Cd4SeTe3 (010) (Pmm2) | band alignment (HSE06, as a correction to r2SCAN+rVV10) | limiting carrier injection barrier from rutile TiO2 (HSE06) -2.63 eV | hole barrier Φh from rutile TiO2 at the HSE06 level -2.63 eV | electron barrier height Φe from rutile-phase TiO2 at the lowest-energy face calculated with HSE06 0.72 eV
B3C2Y2 (Cmmm) | LDA | shear modulus 67 GPa | Young's modulus (Y) 178 GPa
F4Te (113) (P2_12_12_1) | r2SCAN+rVV10 | surface energy 0.30 J m-2
As2ClNd5O10 (C2/m) | r2SCAN+rVV10 | me* 0.82 mₑ
Heusler Ga2LiRh | r2SCAN+rVV10 | atomic volume 13.4 Å³/atom [experiment: volume = 13.55 Å³/atom (diffraction)]
NSi3Zr5 (10-12) (P6_3/mcm) | r2SCAN | work function Φ 3.12 eV
Pd2Te (Pnma) | r2SCAN | incompressibility 111 GPa
Ce5Si3 (I4/mcm) | r2SCAN | largest atom-resolved magnetic moment 1.17 Bohr magnetons | magnetisation μ0M 0.40 T | unsigned degree of spin polarisation at EF 25 % | energetic preference for ferromagnetism over the lowest-lying alternative ordering 27 meV per magnetic atom
MoO6Sr3 (R-3) | r2SCAN | incompressibility 102 GPa
CaCd2Te3 (Cc) | r2SCAN+rVV10 | atomic volume 37.5 Å³/atom
Fe3Zr (P-4m2) | r2SCAN | average surface energy of the equilibrium crystal shape 2.429 J m-2 | fractional area of the dominant set of symmetry-equivalent faces on the Wulff polyhedron 36 % | Wulff shape flatness 1 | equilibrium crystal shape (ECS) elongation 1 | equilibrium morphology sphericity 0.98 | formation energy of a 5-nanometer particle 0.112 eV atom⁻¹
Sr9Sn3O2 (P-3m1), interstitial Al | r2SCAN, against HSE06's band edges | donor level below the CBM 0.18 eV | acceptor transition level relative to the valence band maximum 0.16 eV | energy separation between the deepest defect level and the nearest band edge 0.16 eV